Calculated properties

crystal	symmetry	case	method	remark	result	observed
PZn7	Fm-3m	-	DFT (PBEsol)	-	DOS within ~0.2 eV of EF 0.299 states/eV per atom	-
In4P3As	P3m1	+2.4% uniaxial strain along [0001]	hybrid DFT (HSE06)	-	minimum optical phonon frequency ω_min at the Γ point (imaginary modes negative) 42.79 cm-1	-
Ag2GeTe4Zn	I-4	-	DFT (r2SCAN)	-	ΔHf -0.2 eV atom⁻¹	-
ordered Si0.3Ge0.7	R3m	-	DFT (PBEsol)	-	volume 22 Å3/atom	-
AlO3Pb	P-31m	-	DFT-LDA	-	ΔHf -2.1 eV atom⁻¹	-
F6HfSr	Fm-3m	-	DFT (r2SCAN)	doubtful: two programs disagree under PBEsol	ΔHf -4.1 eV atom⁻¹	-
Be2BiGe2P3	C2	-	DFT (PBEsol)	-	ΔHf -0.1 eV atom⁻¹	-
tetragonal WO3	P4/ncc	-	AM05	-	volume 14 Å3/atom	volume = 13.74 Å³/atom (diffraction)
Pd3AuZn4	P4/mmm	-	r2SCAN+SOC	-	ΔHf -0.5 eV atom⁻¹	-
C	R-3m	under uniaxial strain of +3.6% in the [0001] direction	GFN1-xTB (tight binding)	doubtful: the k-mesh, or the interpolation on it, may be too coarse; without LO-TO splitting	highest optical phonon frequency at Γ 1513 cm-1	unstrained C (diamond, Fd-3m): highest zone-centre phonon = 1332 cm⁻¹ (single crystal, T2g, Raman)
Sc3InY2N6	P3m1	-	DFT (PBEsol)	-	Debye temperature from elastic wave velocities 663.5 K	-
Nb4B2SnAs	P-6m2	-	DFT (r2SCAN)	-	volume 16 Å3/atom	-
BeCdSb4Sn2	I-42m	-	DFT (r2SCAN)	-	volume 31 Å3/atom	-
Ce2N2S	P-3m1	-	DFT (PBEsol)	-	G_VRH 63.53 GPa; Young's modulus E in the Hill approximation 162.9 GPa; C11 210.9 GPa; C12 102.5 GPa; C13 78.56 GPa	-
F6HgSn	R-3	-	DFT (PBEsol)	-	ΔHf -2.1 eV atom⁻¹	-
CsIF2	P63/mmc	-	DFT-LDA	-	calculated lowest direct bandgap 2.328 eV	-
BiLaO2Te	I4mm	in the LaYO2Te lattice	PET-OMat-S (machine-learned potential)	without LO-TO splitting	highest optical phonon frequency at Γ 400 cm-1	-
fluorite-type NiSi2	-	(111)-plane biaxial strain: +3.6%	hybrid DFT (HSE06)	-	volume 14 Å3/atom	unstrained NiSi2 (Fm-3m): volume = 13.17 Å³/atom (diffraction)
PdZn5	P2/m	-	BEEF-vdW	-	volume 15 Å3/atom	-
HgO3Sr2	R-3m	-	SCAN+rVV10	-	ΔHf -2.3 eV atom⁻¹	-
Ga2Ge2O7	C2/m	-	B3LYP+SOC	-	calculated bandgap energy 4.7 eV	-
Mn3Pt	Pm-3m	-	MGGAC	-	DOS within ~0.4 eV of EF 1.024 states/eV per atom; degree of spin polarisation around EF 13.49 %; maximum spin magnetic moment on a single atom 3.329 Bohr magnetons	ordered moment = 3 μB (for Mn, give or take 0.3, at 77 K, by neutron diffraction, on a powder)
ordered PbGe0.5Si2.5	P3m1	-	hybrid DFT (HSE06)	-	ΔHf 0.3 eV atom⁻¹	-
Bi2BrS4Tm	P4/mmm	-	DFT (PBEsol)	-	DOS within ~0.2 eV of EF 0.930 states/eV per atom; degree of spin polarisation around EF -83.02 %; maximum spin magnetic moment on a single atom 1.552 Bohr magnetons	-
MgTe	F-43m	+2.4% axial strain along [001] at fixed cross-section	DFT-LDA	-	calculated lowest direct bandgap 2.053 eV	unstrained MgTe (F-43m): band gap = 3.5 eV (quoted in the Experimental column of Table 1)
CdLi2Se4Si	I-42m	-	rSCAN	-	calculated bandgap energy 2.2 eV	-
POFCl2	P21/c	at 2 GPa	GW (G₀W₀@HSE06)	-	calculated bandgap energy 9.3 eV	-
Ag2CdGeSe2Te2	C2	-	DFT-LDA	doubtful: the gap is so narrow that the bands may be crossed or inverted	calculated bandgap energy 0.0 eV	-
Al2Cu2Pd2TaTi	P-4m2	-	hybrid DFT (HSE06)	doubtful: it includes the strain energy of another functional's geometry	ΔHf -0.5 eV atom⁻¹	-
PSeZr	Immm	-	r2SCAN+SOC	-	ΔHf -1.3 eV atom⁻¹	-
Cd2O3Sr	Immm	-	r2SCAN+D4	without LO-TO splitting	highest optical phonon frequency at Γ 566 cm-1	-
ordered Hg0.2Zn0.8S0.2Se0.8	R3m	(10-10)-plane biaxial strain: +0.5%	DFT (r2SCAN)	-	minimum optical phonon frequency ω_min at the Γ point (imaginary modes negative) 22.24 cm-1	-